r²SCAN+rVV10 and HSE06 gives C₈H₁₀Br₂MnN₄O₂ (C2/c) an ion-clamped dielectric constant of 3.04, a vibrational part of the static dielectric constant of 1.94, a real part of the refractive index of 1.74, a Δn of 0.121, a sub-gap reflectivity R of 0.073 and an electronic contribution to the polarizability of 29.0 Å³ per formula unit.
r²SCAN and r²SCAN+rVV10 predicts that ZnInAlTeSe3 (P1) has an ion-clamped dielectric constant of 6.83, a vibrational part of the static dielectric constant of 2.97, a real part of the refractive index of 2.61, a Δn of 0.085, a sub-gap reflectivity R of 0.199 and an electronic contribution to the polarizability of 29.7 Å³ per formula unit.
HSE06 hybrid DFT predicts that Lu3AlO6 (R-3) has an ion-clamped dielectric constant of 3.53, a real part of the refractive index of 1.88, a Δn of 0.017, a sub-gap reflectivity R of 0.093 and an electronic contribution to the polarizability of 13.5 Å³ per formula unit.
r²SCAN and HSE06 predicts that K₃GdP₂O₈ (P2₁/m) has an ion-clamped dielectric constant of 2.65, a real part of the refractive index of 1.63, a Δn of 0.042, a sub-gap reflectivity R of 0.057, an electronic contribution to the polarizability of 16.7 Å³ per formula unit and a highest polar longitudinal optical phonon frequency of 1129 cm^-1.
r²SCAN and r²SCAN+rVV10 predicts that SrTeSe₃ (Pnma) (remark: has imaginary modes) has an ion-clamped dielectric constant of 20.6, a real part of the refractive index of 4.54, a Δn of 1.739, a sub-gap reflectivity R of 0.408, an electronic contribution to the polarizability of 27.9 Å³ per formula unit and a highest polar longitudinal optical phonon frequency of 215 cm^-1.
r²SCAN and r²SCAN+rVV10 gives Ba₄P₂O (I4/mmm) (remark: has imaginary modes) an ion-clamped dielectric constant of 7.33, a real part of the refractive index of 2.71, a Δn of 0.093, a sub-gap reflectivity R of 0.212, an electronic contribution to the polarizability of 35.5 Å³ per formula unit and a highest polar longitudinal optical phonon frequency of 323 cm^-1.
r2SCAN meta-GGA predicts that TaGaBa₄O₈ (Cmmm) has an ion-clamped dielectric constant of 4.15, a vibrational part of the static dielectric constant of 20.9, a real part of the refractive index of 2.04, a Δn of 0.011, a sub-gap reflectivity R of 0.117 and an electronic contribution to the polarizability of 26.8 Å³ per formula unit.
HSE06 hybrid DFT predicts that Bi₂Se₂S (Pnma) has an ion-clamped dielectric constant of 13.5, a real part of the refractive index of 3.68, a Δn of 0.527, a sub-gap reflectivity R of 0.328 and an electronic contribution to the polarizability of 26.0 Å³ per formula unit.
r2SCAN meta-GGA gives La₄BaSi₃O₁₃ (P6₃) an ion-clamped dielectric constant of 3.53, a vibrational part of the static dielectric constant of 16.8, a real part of the refractive index of 1.88, a Δn of 0.026, a sub-gap reflectivity R of 0.093 and an electronic contribution to the polarizability of 33.2 Å³ per formula unit.
r²SCAN and HSE06 predicts that Rh₂MnSe₄ (Fd3̄m) has an ion-clamped dielectric constant of 11.7, a vibrational part of the static dielectric constant of 0.83, a real part of the refractive index of 3.42, a Δn of 0.000, a sub-gap reflectivity R of 0.299 and an electronic contribution to the polarizability of 27.1 Å³ per formula unit.
r²SCAN and r²SCAN+rVV10 gives In₃AsS₃ (Cm) an ion-clamped dielectric constant of 6.64, a vibrational part of the static dielectric constant of 6.52, a real part of the refractive index of 2.58, a Δn of 0.147, a sub-gap reflectivity R of 0.194 and an electronic contribution to the polarizability of 29.8 Å³ per formula unit.
r2SCAN meta-GGA predicts that AlCuTeSe (I2₁2₁2₁) has an ion-clamped dielectric constant of 7.84, a vibrational part of the static dielectric constant of 1.86, a real part of the refractive index of 2.80, a Δn of 0.017, a sub-gap reflectivity R of 0.224 and an electronic contribution to the polarizability of 16.2 Å³ per formula unit.
HSE06 hybrid DFT predicts that NbMnF₆ (P1̄) has an ion-clamped dielectric constant of 2.28, a real part of the refractive index of 1.51, a Δn of 0.024, a sub-gap reflectivity R of 0.041 and an electronic contribution to the polarizability of 8.47 Å³ per formula unit.
r2SCAN meta-GGA gives AlBaGeH (P3m1) an ion-clamped dielectric constant of 12.3, a vibrational part of the static dielectric constant of 5.64, a real part of the refractive index of 3.51, a Δn of 0.432, a sub-gap reflectivity R of 0.310 and an electronic contribution to the polarizability of 16.2 Å³ per formula unit.
HSE06 hybrid DFT gives CdBiS₂Br (C2/m) an ion-clamped dielectric constant of 7.08, a real part of the refractive index of 2.66, a Δn of 0.419, a sub-gap reflectivity R of 0.206 and an electronic contribution to the polarizability of 20.3 Å³ per formula unit.
r2SCAN meta-GGA predicts that Mg₂GeO₄ (Fddd) (remark: has imaginary modes) has an ion-clamped dielectric constant of 3.08, a real part of the refractive index of 1.75, a Δn of 0.076, a sub-gap reflectivity R of 0.075, an electronic contribution to the polarizability of 7.59 Å³ per formula unit and a highest polar longitudinal optical phonon frequency of 834 cm^-1. In experiments on Mg2GeO4 (Fd-3m), the refractive index is 1.769 (powder, at 589 nm, grain immersion in white light).
HSE06 hybrid DFT predicts that cubic NiRbF₃ has an ion-clamped dielectric constant of 2.42, a real part of the refractive index of 1.55, a Δn of 0.000, a sub-gap reflectivity R of 0.047 and an electronic contribution to the polarizability of 5.20 Å³ per formula unit.
HSE06 hybrid DFT predicts that V₃Ca₅O₁₂F (P1̄) has an ion-clamped dielectric constant of 3.24, a real part of the refractive index of 1.80, a Δn of 0.023, a sub-gap reflectivity R of 0.082 and an electronic contribution to the polarizability of 28.8 Å³ per formula unit.
r2SCAN meta-GGA gives alpha-V₂Zn₃O₈ an ion-clamped dielectric constant of 4.59, a vibrational part of the static dielectric constant of 8.53, a real part of the refractive index of 2.14, a Δn of 0.037, a sub-gap reflectivity R of 0.132 and an electronic contribution to the polarizability of 18.7 Å³ per formula unit.
HSE06 hybrid DFT predicts that AgC₂O₂ (P2₁/c) has an ion-clamped dielectric constant of 3.90, a real part of the refractive index of 1.98, a Δn of 0.327, a sub-gap reflectivity R of 0.107 and an electronic contribution to the polarizability of 6.92 Å³ per formula unit.
HSE06 hybrid DFT gives rutile-like MnC₄N₆ an ion-clamped dielectric constant of 2.70, a real part of the refractive index of 1.64, a Δn of 0.455, a sub-gap reflectivity R of 0.059 and an electronic contribution to the polarizability of 14.7 Å³ per formula unit.
HSE06 hybrid DFT gives PbReO4Cl (Pmn21) an ion-clamped dielectric constant of 3.95, a real part of the refractive index of 1.99, a Δn of 0.077, a sub-gap reflectivity R of 0.109 and an electronic contribution to the polarizability of 14.4 Å³ per formula unit.
r2SCAN meta-GGA predicts that MoIn₂Ba₃O₉ (P3̄m1) has an ion-clamped dielectric constant of 4.76, a vibrational part of the static dielectric constant of 32.7, a real part of the refractive index of 2.18, a Δn of 0.009, a sub-gap reflectivity R of 0.138 and an electronic contribution to the polarizability of 28.7 Å³ per formula unit.
r²SCAN+rVV10 and PBEsol+U gives CrPSe₃S (C2/m) an ion-clamped dielectric constant of 10.2, a vibrational part of the static dielectric constant of 1.64, a real part of the refractive index of 3.19, a Δn of 1.018, a sub-gap reflectivity R of 0.273 and an electronic contribution to the polarizability of 24.8 Å³ per formula unit.
HSE06 hybrid DFT gives Sr₂BN₂I (P2₁/m) an ion-clamped dielectric constant of 3.46, a real part of the refractive index of 1.86, a Δn of 0.054, a sub-gap reflectivity R of 0.091 and an electronic contribution to the polarizability of 15.6 Å³ per formula unit.
HSE06 hybrid DFT predicts that Ni₃Ba₂F₁₀ (C2/m) has an ion-clamped dielectric constant of 2.46, a real part of the refractive index of 1.57, a Δn of 0.013, a sub-gap reflectivity R of 0.049 and an electronic contribution to the polarizability of 15.6 Å³ per formula unit.
r²SCAN and r²SCAN+rVV10 predicts that AuAgY₂Se₄ (P6̄m2) (remark: has imaginary modes) has an ion-clamped dielectric constant of 5.88, a vibrational part of the static dielectric constant of 3.75, a real part of the refractive index of 2.43, a Δn of 0.331, a sub-gap reflectivity R of 0.173 and an electronic contribution to the polarizability of 35.3 Å³ per formula unit.
HSE06 hybrid DFT predicts that monazite SmPO₄ has an ion-clamped dielectric constant of 3.18, a real part of the refractive index of 1.78, a Δn of 0.063, a sub-gap reflectivity R of 0.079 and an electronic contribution to the polarizability of 7.16 Å³ per formula unit.
HSE06 hybrid DFT predicts that sillimanite (Al2SiO5) (Pnma) has an ion-clamped dielectric constant of 2.70, a real part of the refractive index of 1.64, a Δn of 0.019, a sub-gap reflectivity R of 0.059 and an electronic contribution to the polarizability of 7.16 Å³ per formula unit. Experiment gives it a refractive index of 1.65 (sillimanite, average over directions) and a size of the birefringence of 0.021 (sillimanite, single crystal, at 589 nm).
r2SCAN meta-GGA predicts that kesterite ZnCu₂GeS₄ (I4̄) has an ion-clamped dielectric constant of 8.22, a vibrational part of the static dielectric constant of 2.19, a real part of the refractive index of 2.87, a Δn of 0.009, a sub-gap reflectivity R of 0.233 and an electronic contribution to the polarizability of 25.0 Å³ per formula unit. In experiments on it, the refractive index is 2.65 (at 886 nm, variable-angle spectroscopic ellipsometry). In experiments on ZnCu2GeS4 (phase not stated), the electronic permittivity is 6.3 (Sellmeier extrapolation to infinite wavelength, spectroscopic ellipsometry).
r2SCAN meta-GGA predicts that delafossite AlAgO₂ (R3̄m) has an ion-clamped dielectric constant of 5.31, a vibrational part of the static dielectric constant of 4.72, a real part of the refractive index of 2.30, a Δn of 0.099, a sub-gap reflectivity R of 0.156 and an electronic contribution to the polarizability of 6.20 Å³ per formula unit.
r2SCAN meta-GGA predicts that V₈Tl₂O₂₁ (C2/m) (remark: has imaginary modes) has an ion-clamped dielectric constant of 5.64, a real part of the refractive index of 2.37, a Δn of 0.430, a sub-gap reflectivity R of 0.166, an electronic contribution to the polarizability of 58.9 Å³ per formula unit and a highest polar longitudinal optical phonon frequency of 1081 cm^-1.